Simulation summary

rock-salt barium selenide [Fm-3m, #225], [110] axis strained uniaxially by -0.5%
functional: GW (G0W0 from PBE)
theoretical lowest direct bandgap: 3.303 eV
lab value: unstrained BaSe (NaCl type, Fm-3m): smallest direct gap 3.66 eV (single crystal, 2 K, direct gap at X point)

aluminum antimonide [F-43m, #216], -1.5% equibiaxial strain in (110)
functional: PBE
theoretical lowest direct bandgap: 1.314 eV
lab value: unstrained AlSb (F-43m): smallest direct gap 2.22 eV (300 K, optical)

Li2SiN2 [I4/mmm, #139], lattice parameters set to Li2CN2 values
functional: PBEsol
theoretical lowest direct bandgap: 1.543 eV

MgPb2Se2Te [I4/mmm, #139]
functional: SCAN
theoretical lowest direct bandgap: 1.319 eV

ZnO [F-43m]
functional: GW (G0W0 from LDA)
theoretical lowest direct bandgap: 2.162 eV
lab value: band gap 3.27 eV (zinc blende)

B3As2Bi [P3m1, #156]
functional: revPBE
theoretical lowest direct bandgap: 0.793 eV

ordered AlAs0.5Sb0.5 [P-4m2, #115], (001) plane strained biaxially by +1.5%, remaining dimensions unchanged
functional: HSE06
theoretical lowest direct bandgap: 1.300 eV

zinc-blende gallium(III) phosphide [F-43m, #216]
functional: PW91
theoretical lowest direct bandgap: 1.834 eV
lab value: smallest direct gap 2.78 eV (E0 end point of the alloy series)

CuAu-I Ga0.5Al0.5As, [001] axis strained uniaxially by +0.8%
functional: AM05
theoretical lowest direct bandgap: 1.010 eV

beta-Li3N [P63/mmc]
functional: PBE
theoretical lowest direct bandgap: 2.178 eV

hexagonal lanthanum oxysulfide
functional: r2SCAN
theoretical lowest direct bandgap: 3.592 eV

rock-salt strontium selenide, (001) plane strained biaxially by +3%, remaining dimensions unchanged
functional: GW (G0W0 from PBE)
theoretical lowest direct bandgap: 4.094 eV
lab value: unstrained SrSe (NaCl structure, Fm-3m): smallest direct gap 4.47 eV (2 K, at X)

NaCl-type magnesium selenide, +3% strain along [110], no Poisson relaxation
functional: PBEsol
theoretical lowest direct bandgap: 2.139 eV
lab value: unstrained MgSe (zinc blende, F-43m): band gap 4.05 eV (300 K)

zinc-blende ZnSe [F-43m, #216]
functional: GW (G0W0 from PBE)
theoretical lowest direct bandgap: 2.405 eV
lab value: band gap 2.7 eV (p-type)

stishovite (silicon dioxide) [P42/mnm, #136]
functional: GW (G0W0 from PBE)
theoretical lowest direct bandgap: 8.218 eV
lab value: optical gap 8.75 eV (single crystal, 290 K, optical absorption threshold)

zinc-blende ZnS [F-43m], at 10 GPa
functional: GW (G0W0 from PBEsol)
theoretical lowest direct bandgap: 3.843 eV
lab value: ZnS (zincblende, F-43m) at ambient pressure: band gap 3.7 eV (300 K)

2H-silicon carbide, shear strain of +2.25% between the [0001] and [11-20] directions
functional: PBE0
theoretical lowest direct bandgap: 5.824 eV
lab value: unstrained SiC (cubic, F-43m): smallest direct gap 6.0 eV (300 K)

AlGa2P2N [I-4m2, #119]
functional: HSE06@PBE
theoretical lowest direct bandgap: 1.474 eV

wurtzite beryllium selenide
functional: PBEsol
theoretical lowest direct bandgap: 3.996 eV
lab value: BeSe (zincblende, F-43m): smallest direct gap 5.5 eV (direct gap at zone centre)

BaLiSb [P63/mmc, #194]
functional: LDA
theoretical lowest direct bandgap: 0.679 eV

C [Fd-3m], +0.8% biaxial strain in the (001) plane
functional: RPBE
theoretical lowest direct bandgap: 5.341 eV
lab value: unstrained C (diamond, Fd-3m): smallest direct gap 7.3 eV

NaNCO [R3m, #160]
functional: LAK
theoretical lowest direct bandgap: 4.957 eV

H2CdO2 [P-3m1, #164], -2.4% equibiaxial strain in (0001)
functional: r2SCAN0
theoretical lowest direct bandgap: 4.849 eV

CuAu-ordered Ga0.5Al0.5N, -0.5% equibiaxial strain in (001)
functional: PBE
theoretical lowest direct bandgap: 2.936 eV

layered lithium niobite
functional: GW (G0W0 from PBE)
theoretical lowest direct bandgap: 2.443 eV

lead(II) telluride [Fm-3m, #225], lattice parameters set to BaTe values
functional: HSE06@PBE
theoretical lowest direct bandgap: 1.403 eV
lab value: unstrained PbTe (rocksalt, Fm-3m): smallest direct gap 0.32 eV (300 K, direct)

TiSnS4 [I-4]
functional: HSE03
theoretical lowest direct bandgap: 2.083 eV

CuScS2 [P3m1, #156]
functional: HSE06
theoretical lowest direct bandgap: 2.676 eV
lab value: smallest direct gap 2.3 eV (optical absorption)

In2MgGeN4 [I-4, #82]
functional: PBEsol
theoretical lowest direct bandgap: 0.866 eV

B2AsSb [R3m, #160], 8 GPa
functional: PBEsol
theoretical lowest direct bandgap: 1.706 eV

MgO [Fm-3m]
functional: SCAN
theoretical lowest direct bandgap: 5.687 eV
lab value: band gap 7.6 eV

yttrium thiophosphate [I-4, #82], lattice parameters set to InPS4 values
functional: HSE06@PBE
theoretical lowest direct bandgap: 3.596 eV